Simulation summary

formula & symmetry & case & functional & remark & result & expt. \\
\hline
C11b WSi$_2$ (001) surface & - & d$_{slab}$ = 15.7 Å & SCAN & - & E$_{vac}$ − E$_F$ 4.64 eV & WSi2 (I4/mmm): work function 4.7 eV (approximate mid-value of reported values) \\
HfTi4VN6 & P3m1 & - & GFN1-xTB (tight binding) & - & modulus of rigidity (Hill average) 106.9 GPa; Young's modulus (Voigt–Reuss–Hill average) 276.8 GPa; c$_{11}$ 392.6 GPa; c$_{12}$ 190.4 GPa; c$_{13}$ 130.5 GPa; c$_{33}$ 345.8 GPa & - \\
MgZnCd$_4$O$_6$ & Cm & - & DFT-PBEsol & - & Zn–neighbour distance averaged over the 4 closest atoms 1.972 Å; Cd–neighbour distance averaged over the 4 closest atoms 2.204 Å & - \\
C & Fmmm & neutral vacancy (VC), 24-atom supercell, elemental reference states & r2SCAN+rVV10 & doubtful: it includes the strain energy of another functional's geometry & defect formation energy 7.96 eV & C (graphite, P63/mmc): vacancy formation energy 7 eV (for C) \\
Ni$_2$CuZn (110) surface & Fm$\bar{3}$m & d$_{slab}$ = 8.1 Å & MACE-MPA-0 (machine-learned potential) & - & surface energy σ 1.52 J/m2 & - \\
ordered Sn$_{0.25}$Ge$_{0.75}$ & P$\bar{4}$m2 & - & DFT-PBE & - & DOS within ~0.4 eV of E$_F$ 0.074 states/eV per atom & - \\
Li$_3$In$_2$CoO$_6$ & C2/m & - & DFT-r2SCAN & - & atomic volume 10.0 A^3/atom & - \\
InGa$_3$TeSe$_3$ & P3m1 & substitutional Bi impurity at the Se site (BiSe) (site 2 of 3), doped with 8.33% bismuth & PBE+D3(BJ) & doubtful & total magnetic moment per cell 0.414 Bohr magnetons; highest spin moment of any atom 0.041 Bohr magnetons & - \\
Zr$_3$PtS$_4$Te$_4$ & Pm & neutral Zr-site vacancy (VZr) (site 2 of 3), 24-atom supercell, elemental reference states & PET-OMat-S (machine-learned potential) & doubtful: it includes the strain energy of another functional's geometry & defect formation energy 5.18 eV & - \\
LaYO$_3$ & P3m1 & neutral O self-interstitial ($\mathrm{O_{i}}$), 30-atom host supercell & DFT-PBEsol & - & maximum change in position of a host atom 0.707 Å & - \\
TaW$_3$Mo (010) surface & Fmm2 & d$_{slab}$ = 4.5 Å & DFT-PBEsol & doubtful & DOS within ~0.2 eV of E$_F$ 1.171 states/eV per atom & - \\
Sc2Se2Te & R3m & sheet, 3 layers & DFT-HSE06 & doubtful & E$_{vac}$ − E$_{CBM}$ 4.93 eV & - \\
MnP-type NiSi & Pnma & (001) surface, 14.0 Å film & DFT-PBE & - & E$_{vac}$ − E$_F$ 4.47 eV & NiSi (Pnma): work function 4.82 eV \\
ordered Ga$_{0.2}$Al$_{0.8}$As (100) surface & I$\bar{4}$ & d$_{slab}$ = 9.0 Å & PBE+D3 & doubtful: it includes the strain energy of another functional's geometry & surface energy σ 1.34 J/m2 & - \\
C11b NbSi$_2$ & I4/mmm & - & DFT-PBEsol & - & unit-cell parameter a 3.254 Å; c-axis length 8.196 Å; calculated density 5.704 g/cc; avg. NN distance r$_{NN}$ 2.669 Å; closest atom–atom distance 2.662 Å & NbSi2 (P6222): density 5.45 g/cm³ (pycnometric, pycnometry) \\
TiTaRu$_2$ (110) surface & P4/mmm & d$_{slab}$ = 4.3 Å & DFT-r2SCAN & - & E$_{vac}$ − E$_F$ 4.36 eV & - \\
In2AlSb3 & P3m1 & - & DFT-PBE & - & theoretical largest eigenvalue gap in the neighborhood of the Fermi level 0.404 eV; theoretical E$_{gap}$ (HOMO-LUMO) 0.404 eV & - \\
PdNi2 & P-3m1 & (11-20) surface, 5.3 Å film & DFT-PBE & - & net magnetization 0.62 μB per atom & - \\
Sn3GeS4 & - & sheet & DFT-PBEsol & doubtful & E$_{vac}$ − E$_{CBM}$ 3.30 eV & - \\
Si$_2$CGe (11$\bar{2}$0) surface & R3m & d$_{slab}$ = 7.0 Å & PBE+D3(BJ) & - & E$_{vac}$ − E$_F$ 4.52 eV & - \\
ordered chalcopyrite ZnSnP$_2$ (110) surface & - & d$_{slab}$ = 7.9 Å & PBE+D3 & - & ionisation energy 5.15 eV & ZnSnP2 (I-42d): ionisation energy 5.2 eV \\
MgZn$_3$Ge$_4$O$_{12}$ & C2 & - & DFT (LDA) & - & theoretical band gap 2.16 eV & - \\
anatase-type SnO$_2$ (110) surface & I4$_1$/amd & d$_{slab}$ = 5.7 Å & HSE06@PBE & - & theoretical E$_g$ (direct) 3.633 eV & bulk SnO2 (rutile, P42/mnm): band gap 3.8 eV (powder, UV-vis-NIR diffuse reflectance) \\
CsCl-type ScCd (110) surface & - & d$_{slab}$ = 14.8 Å & DFT-PBEsol & - & surface energy σ 1.29 J/m2 & - \\